DFT results

- WAs2 [P63/mmc]: HSE06 bulk modulus 129 GPa
- PdInSn [P63mc]: HISS density of states within about 0.2 eV of the Fermi energy 0.282 states/eV per atom
- CaMnSn [P4/nmm]: optPBE-vdW cell volume per atom 25 Å3/atom [observed: volume 25.13 Å³/atom (diffraction)]
- Eu4MgSe2Te3 [R3m]: r²SCAN cell volume per atom 31 Å3/atom
- cubic GeAs$_2$ [Pa-3, no. 205]: PET-OMAD-S (machine-learned potential) cell volume per atom 20 Å3/atom
- VPt [P4/mmm], +2% biaxial strain in the (001) plane: r²SCAN density of states within about 0.2 eV of the Fermi energy 0.731 states/eV per atom, average band velocity magnitude at E$_F$ 4.234 10⁵ m/s, elastic strain energy 18.07 meV atom⁻¹, mean biaxial stress (tension positive) 9.389 GPa
- rhombohedral LiYSSe [R3m, no. 160]: r²SCAN crystallographic density D$_x$ 3.964 g/cc, mean NN distance 2.758 Å, a 3.981 Å, c lattice constant 18.94 Å, average distance from the Li site to its 6 nearest neighbors 2.783 Å
- SrBaLi2P2 [P-3m1]: N12 theoretical smallest direct gap 1.098 eV
- hexagonal LiO [P63/mmc], +4.5% shear strain between [0001] and [11-20]: r2SCAN+D3(BJ)-ATM frequency of the lowest Γ-point optical mode (negative values denote imaginary frequencies) 138.1 1/cm, direction-averaged optical dielectric constant 2.892, isotropically averaged refractive index n(λ → ∞) 1.700
- Cd3Zn4Se7 [R3m]: MACE-MPA-0+D3(BJ) (machine-learned potential) frequency of the lowest Γ-point optical mode (negative values denote imaginary frequencies) 17.40 1/cm
- rhombohedral Rb$_3$NbSeTe$_3$ [R3m, no. 160], biaxial ε$_∥$ = +1.2%, (0001) plane: PBEsol theoretical smallest direct gap 1.203 eV
- cubic TiMo [Fd-3m, no. 227]: PBEsol+SOC cell volume per atom 15 Å3/atom
- chalcopyrite CuGaTe$_2$ [I-42d, no. 122], +1.5% uniaxial deformation along [001], cell otherwise fixed: r²SCAN elastic strain energy 1.504 meV atom⁻¹, uniaxial tensile stress (negative in compression) 1.160 GPa
- epsilon-NiIn [P6/mmm]: LDA density of states within about 0.2 eV of the Fermi energy 0.526 states/eV per atom
- W2SeS2Te [P1]: HSE06+D3(BJ) direction-averaged hole mass m$_h$ (harmonic mean) 0.717 m_e, isotropic shear modulus μ (Hill approximation) 52.39 GPa, polycrystalline Young's modulus (Hill) 126.3 GPa, largest normal-mode wavenumber at the simulation cell's Brillouin-zone center 423.6 1/cm, mixing energy relative to W$_2$S$_3$Te and W$_2$Se$_3$Te in the Cm structure 4.770 meV atom⁻¹, Poisson's ratio (Voigt–Reuss–Hill average) 0.206
- tetragonal ZrCoNiSi$_2$ [I-4m2, no. 119], uniaxial strain ∥ [001]: +1%: HSE06 (remark: without LO-TO splitting) ω$_{max}$(Γ) 479 1/cm
- monoclinic AlGaTe$_3$ [Cc, no. 9], biaxial ε$_∥$ = -2%, (100) plane: LAK theoretical smallest direct gap 1.192 eV
- trigonal Ba$_3$OS$_2$ [P-3m1, no. 164], uniaxial strain ∥ [1-100]: +2.4%: B1WC theoretical smallest direct gap 3.179 eV
- V8Rh [I4/mmm], +2.4% uniaxial strain along [001]: HSE06 cell volume per atom 13 Å3/atom
- tetragonal WPt$_3$In$_2$ [P4/mmm, no. 123]: HSE06 formation energy -0.4 eV atom⁻¹
- tetragonal Sr$_4$ZnMg [P4/mmm, no. 123]: HSE12s frequency of the lowest Γ-point optical mode (negative values denote imaginary frequencies) 40.14 1/cm
- tetragonal Ca$_2$NiAuN [P4/mmm, no. 123]: r²SCAN phonon resistivity ρ$_{ph}$ perpendicular to c at T = 300 K 33.32 μΩ·cm, phonon resistivity ρ$_{ph}$ parallel to c at T = 300 K 8.189 μΩ·cm, λ$_e$-ph 0.173, electronic MFP λ$_e$ (T = 300 K) 14.36 nm
- HfSn3SSe7 [P3m1], +2.4% biaxial strain in the (0001) plane, other dimensions held: LDA theoretical smallest direct gap 0.673 eV
- tetragonal NiPtAl$_2$ [P4/mmm, no. 123], cell parameters taken from RuPtAl$_2$: PBEsol density of states within about 0.2 eV of the Fermi energy 0.404 states/eV per atom, average band velocity magnitude at E$_F$ 7.007 10⁵ m/s, maximum local spin moment 0.000 Bohr magnetons
- PtCoO2 [R-3m], at 10 GPa: LAK density of states within about 0.2 eV of the Fermi energy 0.112 states/eV per atom
- ZrAu5Sb [P4/mmm]: r2SCAN+SOC density of states within about 0.2 eV of the Fermi energy 0.505 states/eV per atom
- trigonal HfMn$_2$O$_6$ [P-31m, no. 162]: PBEsol (remark: not the ground state) frequency of the lowest Γ-point optical mode (negative values denote imaginary frequencies) 170.1 1/cm
- orthorhombic Ni$_4$MnCu$_3$ [Fmm2, no. 42]: r2SCAN+rVV10 (remark: doubtful: it includes the strain energy of another functional's geometry) mixing energy relative to NiCu and NiMn in the Pmmn structure -124.1 meV atom⁻¹
- ScYTl2Te3S [Pm]: r²SCAN (remark: doubtful) ε(0) 24
- tetragonal TaZnGaAl [I-4m2, no. 119]: PBEsol (remark: without LO-TO splitting) ω$_{max}$(Γ) 367 1/cm
- rhombohedral LiLuSiCO$_6$ [R3, no. 146]: r2SCAN+D3(BJ)-ATM (remark: doubtful: the cell and its end members may not have kept one structure) mixing energy relative to LiLuC$_2$O$_6$ and LiLuSi$_2$O$_6$ in the R-3 structure 114.3 meV atom⁻¹
- monoclinic GeHfN$_2$O [Cm, no. 8]: r²SCAN frequency of the lowest Γ-point optical mode (negative values denote imaginary frequencies) 88.75 1/cm, directionally averaged lattice thermal conductivity κ$_L$ at 300 K 9.676 W/m-K, average κ$_L$ at 300 K (isotopically pure) 9.738 W/m-K